DFT results

Within DFT (PBE), As2FeAlO6 [R3m] (remark: doubtful) is found to have a directional harmonic mean hole mass ⟨1/mh*⟩⁻¹ of 3.044 m₀.
Within HSEsol, a nanosheet of GeSe (-1% in-plane biaxial strain) is found to have a theoretical E_gap of 1.08 eV.
Within vdW-DF-cx, hexagonal BN (under uniaxial strain of +1% in the [1-100] direction) (remark: without LO-TO splitting) is found to have a highest optical phonon frequency at Γ of 1368 cm^-1. Experimentally, unstrained BN (hexagonal layered (h-BN), P63/mmc) has a highest zone-centre phonon of 1365 cm⁻¹ (powder, Raman spectroscopy).
Within DFT (PBE), orthorhombic InCuAu [Cmcm] (+1% isotropic strain within the (001) plane) is found to have a cell parameter a of 3.294 Å, a length of lattice vector b of 14.51 Å, a lattice parameter c of 4.470 Å, a density of 11.67 g/cm3, a nearest-neighbor distance averaged over all atoms of 2.778 Å and a smallest first-neighbour distance of copper of 2.764 Å.
rhombohedral ZrHfPb2O6 [R3m] (under uniaxial strain of +1% in the [11-20] direction) was studied in DFT (PBEsol), where its mean atomic volume equals 14.4 Å³ per atom.
Within rev-vdW-DF2, FeBr3 [R-3] (remark: not the ground state) is found to have a net magnetic moment μ of 1.23 Bohr magnetons per atom.
Within PET-OMAD-S (machine-learned potential), orthorhombic TaPt2Si [Pmc2_1] is found to have a formation energy per atom of -0.65 eV per atom.
Within r²SCAN+rVV10, ReSeTe [P-6m2] is found to have a DOS near EF (about ±0.2 eV) of 0.669 states/eV per atom, a spin polarisation near the Fermi level of 40.30 % and a maximum site-projected spin moment of 0.891 μB.
orthorhombic Zn3HgSe2Te2 [Pmm2] (-1% isotropic strain within the (001) plane) was studied in r2SCAN meta-GGA, where its mean atomic volume equals 27.0 Å³ per atom.
Within DFT (PBEsol), hexagonal SiO2 [P6_422] (under biaxial strain of +4.5% in the (0001) plane, other dimensions fixed) (remark: doubtful) is found to have a directional harmonic mean hole mass ⟨1/mh*⟩⁻¹ of 2.711 m₀.
Within DFT (PBEsol), monoclinic WSnO5 [Pm] (under uniaxial strain of -1.2% in the [001] direction) is found to have an electron effective mass of 0.52 m₀.
A nanosheet of PtS2 (+4.8% in-plane biaxial strain) was studied in HSE06@PBE, where its theoretical E_gap equals 2.08 eV.